Computed values

Task: estimate the HSE06+D3(BJ) result for TiMo3S7Se (Pm).
Answer: average DOS within approximately ±0.4 eV of the Fermi level 0.180 states/eV per atom

Q: What does DFT-r2SCAN give for Ti2NiAs (P-1, triclinic)?
A: The average DOS within approximately ±0.4 eV of the Fermi level is 0.768 states/eV per atom.

Measurements on Fe3Si (Fm-3m) find an ordered moment of 1.2 μB (for Fe).
Q: What does DFT-r2SCAN give for D03 Fe3Si?
A: The average DOS within approximately ±0.4 eV of the Fermi level is 0.701 states/eV per atom, the spin polarization around the Fermi energy is -33.14 % and the maximum local spin moment is 2.573 μB.

Task: estimate the DFT-r2SCAN result for a bismuth substitutional on antimony (4-fold site) in LaCuPdSb2 (Cmme, orthorhombic) (sublattice concentration 1/12).
Answer: average DOS within approximately ±0.4 eV of the Fermi level 0.387 states/eV per atom

Q: What does TASK give for Sb substituting for Cr in LaCr2Si2C (P4/mmm) (1 in 8)?
A: The average DOS within approximately ±0.4 eV of the Fermi level is 0.473 states/eV per atom, the spin polarization around the Fermi energy is 27.98 %, the total magnetization of the cell is 13.68 μB and the maximum local spin moment is 2.596 μB.

Q: What does DFT-HSE06 give for a neutral W vacancy (site 1 of 2) in TaNbW2S8 (P3m1) (36-atom cell)?
A: The average DOS within approximately ±0.4 eV of the Fermi level is 0.312 states/eV per atom.

Task: estimate the DFT-HSE06 result for a strontium substitutional on neptunium in NpAl2 (Fd-3m, cubic) (with 12.5% strontium).
Answer: average DOS within approximately ±0.4 eV of the Fermi level 0.575 states/eV per atom, spin polarization around the Fermi energy 33.99 %, total magnetization of the cell 30.83 μB and maximum local spin moment 3.961 μB

Task: estimate the r2SCAN-L result for a sulfur substitutional on tellurium (site 2 of 2) in Pt3Se4Te2 (R3, rhombohedral) (sublattice concentration 1/8).
Answer: average DOS within approximately ±0.4 eV of the Fermi level 0.293 states/eV per atom